Simulation summary

## PdAg3Au2Sn2 (Pm, No. 6), -0.5% biaxial strain in the (010) plane
PET-OMat-S (machine-learned potential) results
volume: 18.8 Å³/atom

## AuSn8Sb (C222), +4.5% biaxial strain in the (100) plane
GGA-PBE results
volume: 29.5 Å³/atom

## Cu7Zn (P2/m, No. 10), -3% uniaxial strain along [100]
GFN1-xTB (tight binding) results
volume: 14.5 Å³/atom

## MnAl6 (Cmcm), +2.25% biaxial strain in the (001) plane
GGA-PBE results
volume: 15.8 Å³/atom

## NbFe6Pb6 (P6/mmm)
SevenNet-0 (machine-learned potential) results
volume: 18.7 Å³/atom

## GeSi7 (Amm2, No. 38), at 3 GPa
DFT-LDA results
volume: 19.2 Å³/atom

## KZn4As3 (P4/mmm, No. 123)
r²SCAN results
volume: 21.7 Å³/atom

## CoFe (Imma, No. 74), started as Imma
GGA-PBE results
volume: 11.5 Å³/atom
measured: CoFe (Pm-3m): volume 11.66 Å³/atom (diffraction)